DFT results

[r2SCAN+rVV10] C6H4CaN2O5 (P2_1/c, monoclinic): volume = 10.6 Å³/atom [measured: volume = 11.04 Å³/atom (298 K, diffraction)]
[r2SCAN meta-GGA] Y2Ni3AuSn4 (P-4m2): reflectance (450 nm) = 45 %, reflectance (550 nm) = 47 %, reflectance (633 nm) = 45 %, reflectance (650 nm) = 46 %
[r2SCAN+U] NiMn2V3(PO4)6 (R3, rhombohedral): elastic constant (C15) = -0.3 GPa
[r2SCAN+rVV10] Cu2WTe4 (P-42m, tetragonal): electron density of states mass = 1.7 m_e, effective density of conduction states at 300 K = 5.5e+19 per cm³, distance to the next conduction band = 0.53 eV, hole mass = 0.61 m_e, hole density of states mass = 1.0 m_e, effective density of valence states at 300 K = 2.7e+19 per cm³
[r2SCAN meta-GGA] Hf3RhIrCuAl3 (P-6): formation energy = -0.79 eV/atom
[r2SCAN+rVV10] C14H13NO2 (P-1, triclinic): mean Bader basin volume (C) = 10.2 Å³, mean Bader basin volume (H) = 6.1 Å³, mean Bader basin volume (O) = 16.2 Å³, mean Bader basin volume (N) = 14.2 Å³
[r2SCAN meta-GGA] Ta6WMo5 (Immm) (remark: metallic, and in good metals electrons carry most of the heat): bulk over shear modulus = 3.11, longitudinal sound speed = 4.89 km/s, transverse sound speed = 2.32 km/s, mean sound speed = 2.61 km/s, Debye temperature = 305 K, minimum lattice thermal conductivity = 0.81 W/(m K)
[r2SCAN meta-GGA] Ho2CrS4 (Pca2_1, orthorhombic): distance to the next valence band of its spin = 0.00 eV
[r2SCAN+rVV10] Tl2SbCl5 (C2, monoclinic): mean Bader basin volume (Tl) = 33.5 Å³, mean Bader basin volume (Sb) = 20.0 Å³, mean Bader basin volume (Cl) = 31.9 Å³
[HSE06 hybrid DFT] Tl2PdF4 (I4/mmm, tetragonal): calculated least direct gap = 3.51 eV
[r2SCAN+U] LiBaTiF6 (C2/c, monoclinic): mean Bader basin volume (Li) = 2.9 Å³, mean Bader basin volume (Ba) = 26.0 Å³, mean Bader basin volume (Ti) = 8.0 Å³, mean Bader basin volume (F) = 16.2 Å³
[r2SCAN meta-GGA] FeNiAs4 (P2/m, monoclinic): elastic constant (C11) = 253 GPa, elastic constant (C12) = 124 GPa, elastic constant (C13) = 50.7 GPa, elastic constant (C22) = 148 GPa, elastic constant (C23) = 59.9 GPa, elastic constant (C33) = 313 GPa